## Ti₃Ir₂Pt [P4/mmm, tetragonal], biaxially strained by -1.2% in the (001) plane
HISS+SOC results
V/N: 14.6 Å^3/atom

## Sc2SSe2 [Immm], +1.5% biaxial strain in the (001) plane
PET-OMat-S+D3(BJ) (machine-learned potential) results
V/N: 22.7 Å^3/atom

## Ca₂NiPtN [P4/mmm, tetragonal]
HSE06 results
V/N: 17.5 Å^3/atom

## Ba₂CdIn₂O₆ [C2/m, monoclinic]
BEEF-vdW results
V/N: 18.8 Å^3/atom

## PtSnTe3S [P3m1], +0.5% uniaxial strain along [11-20]
rVV10 results
V/N: 27.1 Å^3/atom

## EuZn₂GaSi [I4mm, tetragonal]
HISS results
V/N: 19.1 Å^3/atom

## NbPdGe [P-6m2, hexagonal]
SCAN results
V/N: 15.6 Å^3/atom

## AuAgIn [F-43m, cubic]
LDA results
V/N: 20.9 Å^3/atom

## ZnAl₃ [P-6m2, hexagonal]
SCAN results
V/N: 15.8 Å^3/atom

## Rb₃Sc₂AlSb₃H₃ [R3, rhombohedral]
GAM results
V/N: 31.7 Å^3/atom

## Ni₂AuSn₂ [P3m1, trigonal], 12 GPa
PBEsol results
V/N: 15.5 Å^3/atom

## beta-cristobalite-type germanium dioxide [I-42d, tetragonal], biaxially strained by +2% in the (001) plane
PET-OMat-S (machine-learned potential) results
V/N: 17.1 Å^3/atom
measured: unstrained GeO2 (P42/mnm): volume = 9.22 Å³/atom (diffraction)

## Sr₂MgP₂ [Cmc2₁, orthorhombic]
PBEsol results
V/N: 26.1 Å^3/atom

## GeSi₃ [P2/m, monoclinic], biaxially strained by -1% in the (010) plane
PBEsol results
V/N: 20.3 Å^3/atom

## Hf₄Al₂CB [P-3m1, trigonal]
PET-MAD-S 1.6 (machine-learned potential) results
V/N: 16.9 Å^3/atom

## ZnZr3O [Pm-3m]
r²SCAN results
V/N: 17.2 Å^3/atom